PBEsol gives cubic Li2PdIn (F-43m, #216) (-1% [111] uniaxial strain) a D(EF) of 0.381 states/eV per atom and a Fermi velocity averaged over the Fermi surface of 8.697 10⁵ m/s.
r2SCAN+D3(BJ)-ATM predicts that hexagonal TiMoS4 (P-6m2, #187) (at 0.5 gigapascals) has a D(EF) of 0.169 states/eV per atom.
PW91 gives tetragonal Mn6AuGaC2 (P4/mmm, #123) (+1% biaxial strain in (100), no Poisson relaxation) a D(EF) of 0.646 states/eV per atom, a spin polarization near EF of -27.98 % and a max. atomic spin moment ms of 3.150 μB.
PBEsol gives orthorhombic PtPd2GaAl2 (Cmmm, #65) a D(EF) of 0.318 states/eV per atom.
PBE predicts that Mg2SbI (P-6m2) (at 0.5 GPa) has a D(EF) of 0.118 states/eV per atom.
Experimentally, unstrained GeTe (R3m) has a shear modulus of 20 GPa (resonant ultrasound spectroscopy at room temperature) and a Young's modulus of 50.9 GPa (resonant ultrasound spectroscopy at room temperature). r2SCAN predicts that cubic germanium telluride (Fm-3m, #225) (in the unit cell of MnTe) has a D(EF) of 0.012 states/eV per atom, a G_Hill of 49.86 GPa, a polycrystalline Young's modulus (Hill) of 118.6 GPa, a c11 of 193.1 GPa, a c12 of -0.98 GPa and a c44 of 30.83 GPa.
PBE predicts that Au3Ag3Sn2 (Pm) (on the lattice of Au3Cu3Sn2) has a D(EF) of 0.241 states/eV per atom.
PW91+SOC gives tetragonal Sn2CGe (P-4m2, #115) (at 3 gigapascals) a D(EF) of 0.109 states/eV per atom.
LDA gives tetragonal ZrPbS (P4/nmm, #129) (at 1.5 gigapascals) (remark: doubtful) a D(EF) of 0.378 states/eV per atom.
PBE gives rhombohedral FeZnTe2 (R3m, #160) (remark: not the ground state) a D(EF) of 1.702 states/eV per atom, a Fermi velocity averaged over the Fermi surface of 1.234 10⁵ m/s, a spin polarization near EF of -82.86 % and a max. atomic spin moment ms of 3.094 μB.
PBE gives Cr3Si-type Nb3Si (remark: doubtful) a D(EF) of 1.365 states/eV per atom.
PBE+D3(BJ) gives tetragonal PdPbBi (I4mm, #107) (+1.5% biaxial strain in (001), no Poisson relaxation) a D(EF) of 0.439 states/eV per atom, a Fermi velocity averaged over the Fermi surface of 8.437 10⁵ m/s, a strain energy per atom of 4.851 meV atom⁻¹ and a direction-averaged in-plane stress σip (positive for tension) of 2.072 GPa.
PBEsol predicts that WC-type hafnium nitride has a D(EF) of 0.892 states/eV per atom and a Fermi velocity averaged over the Fermi surface of 3.179 10⁵ m/s.
PBE gives hexagonal rhodium aluminide (P-6m2, #187) (in the unit cell of RhCo) a D(EF) of 0.610 states/eV per atom and a Fermi velocity averaged over the Fermi surface of 5.835 10⁵ m/s.
LAK predicts that orthorhombic NbVSi2 (Cmmm, #65) has a D(EF) of 0.588 states/eV per atom and a Fermi velocity averaged over the Fermi surface of 5.400 10⁵ m/s.
r2SCAN gives Ti (Im-3m) a D(EF) of 2.137 states/eV per atom and a Fermi velocity averaged over the Fermi surface of 3.005 10⁵ m/s.
LDA (VWN) gives Ta3Co3Ge2Si (P-6) a D(EF) of 0.750 states/eV per atom.
vdW-DF2 gives orthorhombic TiVO4 (Cmmm, #65) (in the unit cell of WVO4) a D(EF) of 0.423 states/eV per atom, a spin polarization near EF of 100 % and a max. atomic spin moment ms of 1.052 μB.
PBE predicts that cubic AlNbMo2 (Fm-3m, #225) has a D(EF) of 0.873 states/eV per atom and a Fermi velocity averaged over the Fermi surface of 4.187 10⁵ m/s.
vdW-DF-C09 predicts that Mo4HgPb (C2/m) (at 6 GPa) has a D(EF) of 0.679 states/eV per atom.
PBE gives Ni2Cu2InGa (P-6m2) a D(EF) of 0.498 states/eV per atom.
RPBE predicts that cubic PbRuO3 (Pm-3m, #221) (at 10 gigapascals) has a D(EF) of 0.546 states/eV per atom, a spin polarization near EF of -7.66 % and a max. atomic spin moment ms of 0.954 μB.
PBE+D3(BJ) gives hexagonal LiGa2 (P6/mmm, #191) a D(EF) of 0.333 states/eV per atom.
PBE gives tetragonal HfCoVSi2 (I-4m2, #119) (in the unit cell of HfCoNiSi2) a D(EF) of 0.889 states/eV per atom, a spin polarization near EF of 9.06 % and a max. atomic spin moment ms of 0.934 μB.
PBE gives trigonal Ru3PtRh2 (P3m1, #156) ((0001) biaxial strain, ε = -2%) a D(EF) of 1.131 states/eV per atom.
PW91 gives copper (+1% [111] uniaxial strain) a D(EF) of 0.295 states/eV per atom, a Fermi velocity averaged over the Fermi surface of 11.24 10⁵ m/s, a strain energy per atom of 0.507 meV atom⁻¹ and a uniaxial normal stress (compression negative) of 1.022 GPa.
LDA predicts that rhombohedral HfTaC2 (R-3m, #166) has a D(EF) of 0.284 states/eV per atom and a Fermi velocity averaged over the Fermi surface of 7.956 10⁵ m/s.
PBEsol gives tetragonal ScAg4 (I4/m, #87) (at 4 gigapascals) a D(EF) of 0.341 states/eV per atom.
LDA predicts that tetragonal Y6AlC2Pb (P4/mmm, #123) has a D(EF) of 0.315 states/eV per atom.
PBEsol predicts that Fe3CoNi2P3 (Amm2) has a D(EF) of 0.849 states/eV per atom, a spin polarization near EF of -77.95 % and a max. atomic spin moment ms of 1.685 μB.
LDA+SOC gives SnWS2Se2 (P-6m2) a D(EF) of 0.289 states/eV per atom.
revPBE+D3(BJ) gives silver subfluoride (Ag2F) (P-3m1) a D(EF) of 0.118 states/eV per atom, a G_Hill of 25.14 GPa, a polycrystalline Young's modulus (Hill) of 69.40 GPa, a c11 of 120.6 GPa, a c12 of 64.84 GPa and a c13 of 79.66 GPa.